DFT results

According to MACE-MPA-0 (machine-learned potential), hexagonal Pd1 Sr3 [P6_322] has a mean atomic volume of 43.4 A^3/atom. At the r2SCAN+D3(BJ) level, triclinic Cl5 N2 P1 [P1] shows a mean atomic volume of 25.9 A^3/atom. According to DFT (PBEsol), tetragonal Cd2 Pb1 Se1 Te2 [I4/mmm] has a mean atomic volume of 27.3 A^3/atom. At the PET-OMAD-S (machine-learned potential) level, orthorhombic Be2 Mg3 Se4 Te1 [Imm2] shows a mean atomic volume of 22.9 A^3/atom. According to r2SCAN+D3(BJ), orthorhombic C8 O4 Te2 [Pnnm] has a mean atomic volume of 16.2 A^3/atom. According to HSE06 hybrid DFT, monoclinic Ag1 Au2 Pd2 Zn2 [C2/m] has a mean atomic volume of 15.8 A^3/atom. At the EAM (force field) level, tetragonal Ag3 Co1 Ni12 [P4/mmm] shows a mean atomic volume of 12.4 A^3/atom. At the SevenNet-0 (machine-learned potential) level, Ti5RuFe4 [P4/mmm] (+0.8% uniaxial strain along [110]) shows a mean atomic volume of 13.2 A^3/atom. According to PET-OMat-S (machine-learned potential), tetragonal Al1 Co3 Nb2 [P4/mmm] has a mean atomic volume of 13.4 A^3/atom. At the r2SCAN meta-GGA level, monoclinic Ag8 Sb1 Sn2 [C2/m] shows a mean atomic volume of 20.6 A^3/atom. According to PET-OMat-S (machine-learned potential), tetragonal Ca1 Co1 Ge2 Ni1 [I-4m2] (-3% biaxial strain parallel to (001)) has a mean atomic volume of 16.1 A^3/atom. According to r2SCAN meta-GGA, BaSi2 [P4332] (-1.5% biaxial strain in the (001) plane) has a mean atomic volume of 25.0 A^3/atom. As measured, unstrained BaSi2 (P-3m1) has a volume of 25.20 Å³/atom (diffraction). At the HSE06 hybrid DFT level, monoclinic I2 O1 Pb3 Se1 [Cm] shows a mean atomic volume of 35.6 A^3/atom. According to BEEF-vdW, rhombohedral Al1 As1 Mg1 Se1 [R3m] has a mean atomic volume of 25.3 A^3/atom. At the DFT (PBEsol) level, HgCd6Te7 [I-4m2] shows a mean atomic volume of 34.3 A^3/atom. According to r2SCAN+D3(BJ), C12H14N2O2Se4 [P21/c] has a mean atomic volume of 11.5 A^3/atom. At the r2SCAN meta-GGA level, paramontroseite vanadium dioxide [Pnma] (+1% uniaxial deformation along [001]) shows a mean atomic volume of 10.6 A^3/atom. As measured, unstrained VO2 (Pnma) has a volume of 11.21 Å³/atom (diffraction). At the r2SCAN meta-GGA level, cubic Ba1 Bi1 Ca1 O6 Sn1 [F-43m] (P = 3 GPa) shows a mean atomic volume of 14.7 A^3/atom. At the rev-vdW-DF2 level, trigonal S7 Se1 Sn2 Zr2 [P3m1] shows a mean atomic volume of 23.0 A^3/atom. At the SOGGA11 level, chalcopyrite CuBSe2 (-4.5% biaxial strain parallel to (001)) shows a mean atomic volume of 16.2 A^3/atom. According to DFT-LDA, PtCo3 [Pm-3m] (-2.4% biaxial strain in the (110) plane) has a mean atomic volume of 11.0 A^3/atom. According to SOGGA, rhombohedral Hg2 Se4 Te1 Zn3 [R3m] (P = 2 GPa) has a mean atomic volume of 24.9 A^3/atom. According to r2SCAN+SOC, orthorhombic Au5 Nb1 [Cmmm] (+2% biaxial strain parallel to (001)) has a mean atomic volume of 17.6 A^3/atom. At the PET-OMat-S (machine-learned potential) level, tetragonal silver zinc tin sulfide (Ag2ZnSnS4) [P-42m] (P-42m configuration, 33% heteroatomic pairs) shows a mean atomic volume of 24.2 A^3/atom. At the r2SCAN meta-GGA level, Nb11W [Immm] (+1.5% uniaxial strain along [010]) shows a mean atomic volume of 17.8 A^3/atom. At the r2SCAN+rVV10 level, TiRu4NiAl2 [R-3m] shows a mean atomic volume of 13.1 A^3/atom. According to MACE-MPA-0 (machine-learned potential), cubic Rh3 Ti1 [Pm-3m] (+2.4% biaxial strain parallel to (110)) has a mean atomic volume of 14.9 A^3/atom. Experiment gives unstrained Rh3 Ti1 (Pm-3m) a volume of 13.96 Å³/atom (diffraction). At the DFT (PBEsol) level, Ga5AsSb4 [I-4] shows a mean atomic volume of 27.3 A^3/atom. According to r2SCAN+rVV10, trigonal As1 Br1 Po1 [P3m1] has a mean atomic volume of 29.2 A^3/atom. At the rVV10 level, Ta2W3Ti2 [R-3m] shows a mean atomic volume of 17.0 A^3/atom. According to r2SCAN+D3(BJ)-ATM, tetragonal Pt1 Ti8 [I4/mmm] has a mean atomic volume of 16.4 A^3/atom. At the rVV10 level, orthorhombic C6H2Br2N2O [P2_12_12_1] (P = 4 GPa) shows a mean atomic volume of 11.8 A^3/atom. Experimentally, C6H2Br2N2O (P212121) at ambient pressure has a volume of 13.87 Å³/atom (200 K, diffraction).